Computed values

Ca-Rh-Pd compound Ca<sub>2</sub>Rh<sub>3</sub>Pd (space group No. 166) | PET-OMat-S (machine-learned potential) | lowest optical-branch frequency at the BZ center (negative for an imaginary mode) 90.93 cm⁻¹
MoCu5 (space group Cmmm), on the lattice of MoNi5 | SevenNet-0 (machine-learned potential) | lowest optical-branch frequency at the BZ center (negative for an imaginary mode) 144.0 cm⁻¹
SrCaF<sub>4</sub> (strontium calcium fluoride) (space group No. 166) | r²SCAN | lowest optical-branch frequency at the BZ center (negative for an imaginary mode) 118.4 cm⁻¹ | average κ<sub>L</sub> at 300 K 5.805 W/(m·K) | in-plane (⊥ c) lattice thermal conductivity at 300 K 5.901 W/(m·K) | phonon thermal conductivity along the c-axis at 300 K 5.612 W/(m·K) | κ<sub>l</sub>,avg (300 K, no isotope scattering) 5.817 W/(m·K); vs experiment: SrCaF4 (alloy, Fm-3m): thermal conductivity = 3.38 W/(m K) (295 K)
Li<sub>2</sub>Na<sub>2</sub>HfTe<sub>4</sub> (lithium sodium hafnium telluride) (space group No. 21) | GGA-PBEsol | lowest optical-branch frequency at the BZ center (negative for an imaginary mode) -40.81 cm⁻¹ | average electronic part of the relative permittivity 2.874 | n<sub>avg</sub> (long-wavelength limit, mean over directions) 1.695
Ru3Al2Sn (space group P-3m1), on the lattice of Fe3Al2Sn | r²SCAN | lowest optical-branch frequency at the BZ center (negative for an imaginary mode) 151.7 cm⁻¹
TiIrRhSn (space group I-4m2) | HISS | lowest optical-branch frequency at the BZ center (negative for an imaginary mode) 123.5 cm⁻¹
Sr<sub>2</sub>AuSb (strontium gold antimonide) (space group No. 123) | GAM | lowest optical-branch frequency at the BZ center (negative for an imaginary mode) 38.64 cm⁻¹
ScIn3AlN5 (space group R3m), +1% uniaxial strain along [1-100] | r²SCAN | lowest optical-branch frequency at the BZ center (negative for an imaginary mode) 54.95 cm⁻¹